{"formula": "Li2InGaO4", "sg": "P-3m1", "xc": "revPBE+D3(BJ)+U", "V/N [Å3/atom]": 12.3}
{"formula": "ScZr3Si4", "sg": "Imm2", "xc": "DFT (PBE)", "V/N [Å3/atom]": 17.7}
{"formula": "Ru2GaAl", "sg": "P4/mmm", "xc": "PET-OMAD-S (machine-learned potential)", "V/N [Å3/atom]": 13.2}
{"formula": "CdSe", "sg": "Fm-3m", "xc": "DFT (PBEsol)", "V/N [Å3/atom]": 22.4, "experiment": "CdSe (P63mc): volume = 28.05 Å³/atom (diffraction)"}
{"formula": "Hg2SeS", "sg": "P-4m2", "xc": "DFT-LDA", "V/N [Å3/atom]": 26.5}
{"formula": "RuCuAl4", "sg": "P4/mmm", "xc": "DFT (PBEsol)", "V/N [Å3/atom]": 16.2}
{"formula": "CdCuSeSO8", "sg": "Cm", "xc": "DFT (PBE)", "V/N [Å3/atom]": 13.4}
{"formula": "TaWN2", "sg": "P3m1", "xc": "MACE-MPA-0 (machine-learned potential)", "V/N [Å3/atom]": 12.2}